Calculations on K2Cd2STeSe in Cm (-1.5% biaxial strain in the (001) plane) with LAK yield a calculated minimum direct band gap of 1.905 eV.

Calculations on wolframite-type VInO<sub>4</sub> (+2% isotropic strain within the (100) plane) with PBEsol yield a hole eff. mass (directional harmonic avg.) of 1.119 mₑ, an E(ε) − E(0) of 5.988 meV atom⁻¹ and an average in-plane stress (σ<sub>xx</sub> + σ<sub>yy</sub>)/2 (tensile > 0) of 4.596 GPa.

With PBEsol, we obtain for orthorhombic Cd<sub>3</sub>BeSeTe<sub>3</sub> in Amm2, #38 a calculated electronic band gap of 0.9 eV.

Measurements on unstrained Ga4SnS7 (Pc) find a band gap of 3.1 eV. Calculations on monoclinic Ga<sub>4</sub>SnS<sub>7</sub> in Pc, #7 (+2% isotropic strain within the (001) plane) with HSE06 yield a calculated minimum direct band gap of 3.199 eV.

Calculations on PbCd2ZnSe4 in Cm (+1.6% biaxial strain in the (010) plane, other dimensions held) with SCAN+rVV10 yield a calculated minimum direct band gap of 1.270 eV.

With PBEsol, we obtain for rhombohedral InSc<sub>2</sub>Se in R3m, #160 a cell volume per atom of 22 A^3/atom.

With LDA (VWN), we obtain for trigonal V<sub>3</sub>S<sub>2</sub>Se<sub>4</sub> in P3m1, #156 a magnetic moment of 0.2 μB per atom.

With v2-sregTM, we obtain for 1T-ZrTe<sub>2</sub> a density of electronic states g(E) within roughly 0.2 eV on either side of the Fermi level of 0.273 states/eV per atom and an average Fermi velocity of 4.021 10⁵ m/s.